Computed values

[MACE-MPA-0 (machine-learned potential)] tetragonal RbSn2PCl6 (P4/mmm), biaxially strained by +1.2% in the (100) plane: volume = 33 Å³/atom
[PBE] monoclinic RbGeBrI2 (Cm), +2.4% uniaxial strain parallel to [001]: volume = 45 Å³/atom
[LDA] AlVRe2 (F-43m), +3% uniaxial strain along [001]: volume = 14 Å³/atom
[LDA] tetragonal Sb2TiAlO6 (I4/m), at p = 12 GPa: volume = 10 Å³/atom
[PBE+rVV10L] orthorhombic ordered SnSe0.5Te0.5 (Amm2), biaxially strained by -3% in the (001) plane: volume = 28 Å³/atom
[PBEsol] ZrTi2O6 (C2), -0.75% biaxial strain in the (100) plane: volume = 21 Å³/atom
[PBE] GeBiSbSe4 (I-4m2): volume = 28 Å³/atom
[PBE] TaV2CN2 (Amm2): volume = 10 Å³/atom
[PBEsol] trigonal In2AlSb3 (P3m1): volume = 33 Å³/atom
[PBE] orthorhombic WTiSi2 (Pmc2_1): volume = 15 Å³/atom
[PBE] PtNi3Ti2Si2 (Pm): volume = 13 Å³/atom
[rev-vdW-DF2] InB5N3P3 (P3m1): volume = 12 Å³/atom
[PBE] rhombohedral Y2CoAl6Si4 (R-3m): volume = 19 Å³/atom
[PBEsol] Rh2MnSi (Fm-3m): volume = 13 Å³/atom
[PET-OMat-S (machine-learned potential)] ZrSnS4 (P-4m2), at 2 GPa: volume = 21 Å³/atom
[MACE-MPA-0 (machine-learned potential)] hexagonal CuCd4As3 (P-6m2): volume = 24 Å³/atom
[PET-OMat-S (machine-learned potential)] monoclinic NiInSn (Cm): volume = 20 Å³/atom
[LDA] orthorhombic InAgO (Cmme): volume = 17 Å³/atom
[PBE] tetragonal Y2ScAlO6 (P4/mmm): volume = 12 Å³/atom
[PBEsol] rhombohedral NaAgClBr (R3m), biaxially strained by -0.75% in the (0001) plane: volume = 23 Å³/atom
[PBEsol] K2As2SnS6 (P-3), +0.75% uniaxial strain along [11-20]: volume = 25 Å³/atom; vs experiment: unstrained K2As2SnS6 (P-3): volume 25.59 Å³/atom (293 K, diffraction)
[PBE] CsCl-type CsAu: volume = 42 Å³/atom; vs experiment: volume 38.60 Å³/atom (293 K, diffraction)
[SevenNet-0 (machine-learned potential)] CuTiO2 (R3m) (remark: doubtful: it relaxed to a cell whose proportions differ from the given one's by over 8%): volume = 10 Å³/atom
[PBEsol] LiNa2CuSe2 (P-6m2), +1% biaxial strain in the (0001) plane: volume = 20 Å³/atom